Simulation summary

When Sr2CaO3 [P-3m1] is calculated with PBEsol, the atomic volume is 16 Å3/atom.

When CuInSiSe4 [I-4] is calculated with MS0, the atomic volume is 25 Å3/atom.

We ran PET-OMAD-S (machine-learned potential) on the indium aluminum phosphide In4AlP5 [#119] and found that its atomic volume is 24 Å3/atom.

We ran SevenNet-l3i5 (machine-learned potential) on NbTaMo4 intermetallic [#65] and found that its atomic volume is 17 Å3/atom.

When the hafnium molybdenum nitride Hf3MoN4 [#139] is calculated with HSE12s, the atomic volume is 11 Å3/atom.

We ran PBEsol on the hafnium zirconium titanium nitride HfZrTiN2 [#160] and found that its atomic volume is 13 Å3/atom.

We ran r2SCAN on Nb4Ni4Si3Ge [I4mm] and found that its atomic volume is 14 Å3/atom.

We ran BLYP on calcium magnesium oxide [#59] (+1.6% equibiaxial strain in (001)) and found that its atomic volume is 12 Å3/atom.

When the tantalum niobium molybdenum phosphide TaNbMo2P4 [#25] is calculated with mBEEF, the atomic volume is 15 Å3/atom.

When the palladium selenide Pd4Se [#114] is calculated with PBEsol, the atomic volume is 15 Å3/atom.

We ran HSE06 on SnSi7 [R3] and found that its atomic volume is 19 Å3/atom.

We ran r2SCAN+D3(BJ) on SrO4Br2 [#68] and found that its atomic volume is 17 Å3/atom.

When In3Ga4NAs6 [Cm] is calculated with HSE06, the atomic volume is 23 Å3/atom.

We ran r2SCAN+rVV10 on hexagonal tantalum diboride and found that its atomic volume is 9 Å3/atom. In the lab, TaB2 (P6/mmm) shows a volume of 8.90 Å³/atom (diffraction).

We ran r2SCAN on the sodium thallium oxide NaTlO2 [#160] and found that its atomic volume is 14 Å3/atom.

When Co3Al intermetallic [#139] is calculated with SevenNet-0 (machine-learned potential), the atomic volume is 11 Å3/atom.

We ran SevenNet-0 (machine-learned potential) on the indium aluminum selenide In3AlSe6 [#146] (+0.75% equibiaxial strain in (0001)) and found that its atomic volume is 25 Å3/atom.

We ran HSE06 on Ga3AlPAs3 [#38] (+0.75% equibiaxial strain in (001)) and found that its atomic volume is 22 Å3/atom.

We ran LDA on TiMoSSe3 [#156] and found that its atomic volume is 19 Å3/atom.

When AgF2 [P21/c] (-0.5% biaxial strain in the (001) plane) is calculated with PBEsol, the atomic volume is 15 Å3/atom. Experiment gives unstrained AgF2 (Pbca) a volume of 13.80 Å³/atom (diffraction).

We ran OFR2 on MgY2Ag [P4/mmm] and found that its atomic volume is 25 Å3/atom.

When Cu2SnBr6 [R-3] is calculated with rVV10, the atomic volume is 28 Å3/atom.

When ScBiSb2Te6 [#160] is calculated with r2SCAN+rVV10, the atomic volume is 33 Å3/atom.

We ran PBEsol on Cu2Al2S3Te [#5] (+0.75% equibiaxial strain in (100)) and found that its atomic volume is 20 Å3/atom.

When LaAuZn2Ga intermetallic [#22] is calculated with HSE06, the atomic volume is 20 Å3/atom.

When the lutetium niobium bismuth oxide Lu2NbBiO8 [#5] is calculated with r2SCAN, the atomic volume is 12 Å3/atom.

We ran r2SCAN on the vanadium zinc nitride V2ZnN [#194] and found that its atomic volume is 12 Å3/atom.

We ran PBEsol on the scandium zirconium nitride Sc4ZrN4 [#87] and found that its atomic volume is 13 Å3/atom.

We ran HSE06 on RbLiGeF6 [#149] and found that its atomic volume is 16 Å3/atom.

We ran r2SCAN+rVV10 on Y2Pt2Ni [Immm] and found that its atomic volume is 20 Å3/atom.

We ran PBEsol on LaLu3N2Se2F2 [Cm] and found that its atomic volume is 18 Å3/atom.

When β-beryllium oxide ([100] axis strained uniaxially by +4.5%) is calculated with MACE-MPA-0+D3(BJ) (machine-learned potential), the atomic volume is 7 Å3/atom. Experiment gives unstrained BeO (P42/mnm) a volume of 6.97 Å³/atom (diffraction).